1. Au2Ba (P6/mmm): r²SCAN+SOC V/N 28.2 Å³ per atom; vs observed: volume 27.44 Å³/atom (diffraction)
2. Hf3WO8 (P-4m2): r²SCAN V/N 10.7 Å³ per atom
3. Ba4SiGe3 (Cm), +0.8% uniaxial strain along [010]: MACE-MPA-0 (machine-learned potential) V/N 33.3 Å³ per atom
4. CSi5 (R32), -0.5% biaxial strain in the (0001) plane: GFN1-xTB (tight binding) V/N 17.4 Å³ per atom
5. Al2CoIr2MoTi2 (P-4m2): MACE-MPA-0 (machine-learned potential) V/N 14.2 Å³ per atom
6. In4LiY5 (P4/mmm), +1.6% uniaxial strain along [100]: r²SCAN V/N 26.3 Å³ per atom
7. InRu4Zr5 (P4/mmm), +1.2% uniaxial strain along [100]: PBEsol V/N 17.9 Å³ per atom
8. CdO (Fm-3m): rev-vdW-DF2 V/N 13.3 Å³ per atom; vs observed: volume 12.94 Å³/atom (diffraction)
9. BiInNa (P1): PET-OMAD-S (machine-learned potential) V/N 31.3 Å³ per atom
10. Sb2O3 (diantimony trioxide) (P-421c): r²SCAN V/N 17.3 Å³ per atom; vs observed: Sb2O3 (Fd-3m): volume 17.10 Å³/atom (diffraction)
11. NbSi (Cmmm): LAK V/N 16.1 Å³ per atom
12. AgAu (Pmma): r²SCAN-L V/N 17.9 Å³ per atom